Calculated properties

With MACE-MPA-0 (machine-learned potential), we obtain for trigonal BaCu2GeS4 (space group P3121, no. 152) (+0.8% isotropic strain within the (0001) plane) a V/N of 22.5 A^3/atom. Experimentally, unstrained BaCu2GeS4 (P31) has a volume of 21.65 Å³/atom (diffraction). With r2SCAN, we obtain for tetragonal BaFLiS (space group P4/nmm, no. 129) a V/N of 19.9 A^3/atom. With r2SCAN, we obtain for hexagonal OZr3 (space group P6322, no. 182) a V/N of 18.0 A^3/atom. Measurements on OZr3 (R-3c) find a volume of 17.83 Å³/atom (diffraction). Calculations on orthorhombic ordered Mg0.5Hg0.25Zn0.25Te0.25Se0.75 (space group Pmm2, no. 25) with PBEsol yield a V/N of 27.4 A^3/atom. With PET-OMat-S (machine-learned potential), we obtain for trigonal C5Si4V (space group P3m1, no. 156) a V/N of 10.7 A^3/atom. Calculations on trigonal NiO6RuSr (space group P312, no. 149) with MACE-MPA-0 (machine-learned potential) yield a V/N of 13.8 A^3/atom. With SevenNet-l3i5 (machine-learned potential), we obtain for monoclinic Cd4Mg2SSe4Te (space group C2/m, no. 12) (-1.5% isotropic strain within the (001) plane) a V/N of 22.9 A^3/atom. Calculations on YPdZnGe2 (space group I-4m2) with PBEsol yield a V/N of 17.6 A^3/atom. With r2SCAN+rVV10, we obtain for Ca4Co4BCSi2 (space group C2/m) a V/N of 17.1 A^3/atom. With SCAN+rVV10, we obtain for hexagonal Fe3Sn (-2.4% isotropic strain within the (0001) plane) a V/N of 13.4 A^3/atom. When unstrained Fe3Sn (P63/mmc) is measured, the volume is 13.98 Å³/atom (diffraction). Calculations on orthorhombic Ag3CuNb6 (space group Amm2, no. 38) with PET-OMat-S (machine-learned potential) yield a V/N of 17.6 A^3/atom. Calculations on trigonal CdO6TeTi (space group P312, no. 149) with PBEsol yield a V/N of 12.3 A^3/atom. With vdW-DF-cx, we obtain for trigonal Sr2Zn3 (space group P-3m1, no. 164) a V/N of 27.1 A^3/atom. Calculations on orthorhombic IrMnNbNi (space group Pmmm, no. 47) with PBEsol yield a V/N of 13.1 A^3/atom. Calculations on orthorhombic AlInMgS4 (space group P222, no. 16) with r2SCAN yield a V/N of 23.6 A^3/atom. With PBEsol, we obtain for LaAlSn2 (space group P-3m1) a V/N of 27.3 A^3/atom. Calculations on AgGaTe2 (space group R-3m) with PET-MAD-S 1.6 (machine-learned potential) yield a V/N of 24.9 A^3/atom. In the lab, AgGaTe2 (I-42d) shows a volume of 29.51 Å³/atom (diffraction). Calculations on rhombohedral C2SiV (space group R3m, no. 160) with PBEsol yield a V/N of 10.8 A^3/atom. With MACE-MPA-0 (machine-learned potential), we obtain for NbCu5 (space group F-43m) a V/N of 13.1 A^3/atom. With HSE06, we obtain for monoclinic ordered AgInSe0.5S0.5Te (space group C2, no. 5) a V/N of 30.2 A^3/atom. With PET-OMAD-S (machine-learned potential), we obtain for monoclinic B3GaN4 (space group Cm, no. 8) a V/N of 7.2 A^3/atom. Calculations on orthorhombic ordered Mg0.5Zn0.5S0.5Se0.5 (space group Pmm2, no. 25) (-1% isotropic strain within the (001) plane) with HSE12 yield a V/N of 22.6 A^3/atom. Calculations on trigonal ordered In0.5Al0.5P0.25As0.75 (space group P3m1, no. 156) (+1.2% isotropic strain within the (10-10) plane) with HSE06 yield a V/N of 25.3 A^3/atom. Calculations on rhombohedral ordered Ba0.2Sr0.8 (space group R-3m, no. 166) with PET-OMAD-S (machine-learned potential) yield a V/N of 52.5 A^3/atom. Calculations on trigonal N2TiZn (space group P3m1, no. 156) with B1WC yield a V/N of 10.4 A^3/atom. With BEEF-vdW, we obtain for tetragonal In5NiTi (space group P4/mmm, no. 123) a V/N of 21.5 A^3/atom. Calculations on orthorhombic Al3BP3Sb (space group Amm2, no. 38) with r2SCAN yield a V/N of 20.1 A^3/atom. With PBEsol, we obtain for orthorhombic ordered Mo0.5W1.5Ta (space group Cmm2, no. 35) a V/N of 16.2 A^3/atom. With LDA, we obtain for Li3NbO4 (space group I4/mmm) (+1.5% biaxial strain in the (110) plane) a V/N of 8.7 A^3/atom. In the lab, unstrained Li3NbO4 (C2/m) shows a volume of 9.48 Å³/atom (300 K, diffraction). With rVV10, we obtain for monoclinic Ca3Cl3S2SeTl3 (space group Cm, no. 8) a V/N of 28.6 A^3/atom. With PBEsol, we obtain for Cs4BeAs2 (space group R-3m) a V/N of 41.2 A^3/atom. With PBEsol, we obtain for tetragonal ordered Ta2Ge0.5Si0.5 (space group I422, no. 97) a V/N of 16.2 A^3/atom.